formula & space group & case & expt. & functional & remark & result \\
\hline
trigonal Hf$_{2}$SnPtSe$_{8}$ & P3m1 & - & - & vdW-DF-cx & doubtful: it includes the strain energy of another functional's geometry & formation energy from the elements -0.85 eV atom⁻¹ \\
CaMg & Cmmm & - & - & MEAM (force field) & doubtful: the cell and its end members may not have kept one structure & ΔE$_{mix}$ vs. P63/mmc Mg and P63/mmc Ca -80.89 meV atom⁻¹ \\
monoclinic ordered ZrTa$_{0.5}$Nb$_{0.5}$O$_{4}$F & P2 & biaxial ε$_{∥}$ = +2.25%, (001) plane & - & DFT-HSE06 & - & computed bandgap 4.84 eV \\
NbMo4Si & Amm2 & - & - & r²SCAN+SOC & - & V/N 15.4 A^3/atom \\
N & P63/mmc & +4.5% uniaxial strain along [11-20] & - & DFT (LDA) & - & V/N 18.1 A^3/atom \\
trigonal RbNaCdF$_{6}$ & P312 & +1.5% shear deformation between [11$\bar{2}$0] and [0001] & - & DFT-PBEsol & without LO-TO splitting & highest-frequency Γ mode without LO–TO splitting 447 cm⁻¹ \\
cubic La$_{3}$RuSb & Pm$\bar{3}$m & - & - & DFT-HSE06 & - & density of electronic states g(E) within roughly 0.2 eV on either side of the Fermi level 0.710 states/eV per atom; G$_{H}$ 22.65 GPa; modulus of elasticity (Hill average) 59.91 GPa; polycrystalline Poisson's ratio ν (Hill average) 0.323; polycrystalline longitudinal sound velocity 3.596 km s⁻¹; transverse acoustic velocity v$_{T}$ in polycrystalline form 1.841 km s⁻¹ \\
tetragonal TaNi$_{2}$Si$_{3}$ & P$\bar{4}$m2 & - & - & DFT (LDA) & without LO-TO splitting & highest-frequency Γ mode without LO–TO splitting 381 cm⁻¹ \\
tetragonal HfZr$_{2}$Pd & P4/mmm & - & - & SevenNet-0 (machine-learned potential) & - & bulk modulus B 128 GPa \\
trigonal ordered MgSe$_{0.5}$Te$_{0.5}$ & P3m1 & - & - & DFT-HSE06 & - & computed minimum vertical band gap 2.633 eV \\
trigonal In$_{6}$NP$_{2}$As$_{3}$ & P3m1 & biaxial ε$_{∥}$ = -2%, (0001) plane & - & DFT-r2SCAN & - & lowest zone-centre optic mode frequency (negative when imaginary) 28.44 cm⁻¹ \\
orthorhombic ordered Mg$_{0.5}$Cd$_{0.5}$Se$_{0.25}$Te$_{0.75}$ & Fmm2 & - & - & mBJ & - & directional harmonic mean hole mass ⟨1/m$_{h}$*⟩⁻¹ 0.495 mₑ \\
monoclinic HfS$_{3}$ & P2$_{1}$/m & uniaxially strained by +3% along [100] & HfS3 (monoclinic ZrSe3-type, P21/m): smallest direct gap = 2.3 eV (nanostructure, UV-vis-NIR absorption) & HSE06+D3 & - & computed minimum vertical band gap 1.942 eV; energy difference ΔE with respect to the unstrained lattice 5.416 meV atom⁻¹; uniaxial tensile stress (negative in compression) 2.802 GPa \\
rhombohedral Rb$_{2}$AuI & R$\bar{3}$m & - & - & BLYP & - & computed minimum vertical band gap 3.128 eV \\
cubic VFeCoGa & F$\bar{4}$3m & biaxial ε$_{∥}$ = +1.6%, (001) plane & - & DFT-r2SCAN & doubtful; without LO-TO splitting & highest-frequency Γ mode without LO–TO splitting 262 cm⁻¹ \\
rhombohedral HfZrNbN$_{2}$ & R3m & - & - & DFT-HSE06 & - & formation energy from the elements -1.42 eV atom⁻¹ \\
trigonal HgMg$_{2}$S$_{2}$Te & P3m1 & - & - & DFT-r2SCAN & - & V/N 26.9 A^3/atom \\
CdZnSSe & Pmn21 & - & - & DFT-PBEsol & doubtful & orientationally averaged electronic relative permittivity ε$_{r}$,∞ 6.790; n$_{∞}$ (orientational average) 2.606 \\
trigonal Hf$_{3}$C$_{2}$F & P$\bar{3}$m1 & - & - & SevenNet-0 (machine-learned potential) & without LO-TO splitting & highest-frequency Γ mode without LO–TO splitting 583 cm⁻¹ \\
monoclinic Ta$_{5}$Mo & C2/m & - & - & DFT-PBEsol & - & density of electronic states g(E) within roughly 0.2 eV on either side of the Fermi level 1.057 states/eV per atom; G$_{H}$ 70.71 GPa; modulus of elasticity (Hill average) 191.3 GPa; polycrystalline Poisson's ratio ν (Hill average) 0.353; polycrystalline longitudinal sound velocity 4.401 km s⁻¹; transverse acoustic velocity v$_{T}$ in polycrystalline form 2.097 km s⁻¹ \\
rhombohedral ZnVF$_{6}$ & R$\bar{3}$m & - & - & DFT-PBEsol & doubtful: the cell is unstable against strain in DFT & elastic constant C$_{11}$ -324.3 GPa; elastic constant C$_{12}$ 531.0 GPa; elastic constant C$_{13}$ 51.18 GPa; elastic constant C$_{33}$ 79.80 GPa; elastic constant C$_{44}$ -70.09 GPa \\
trigonal YAgSeS & P3m1 & - & - & DFT-HSE06 & - & formation energy from the elements -1.49 eV atom⁻¹ \\
rhombohedral In$_{5}$Al$_{2}$As$_{5}$Bi$_{2}$ & R3m & - & - & PET-MAD-S 1.6 (machine-learned potential) & - & lowest zone-centre optic mode frequency (negative when imaginary) 21.29 cm⁻¹ \\
orthorhombic CsRbHgGeSe$_{4}$ & I222 & - & - & SCAN+rVV10 & - & formation energy from the elements -0.80 eV atom⁻¹ \\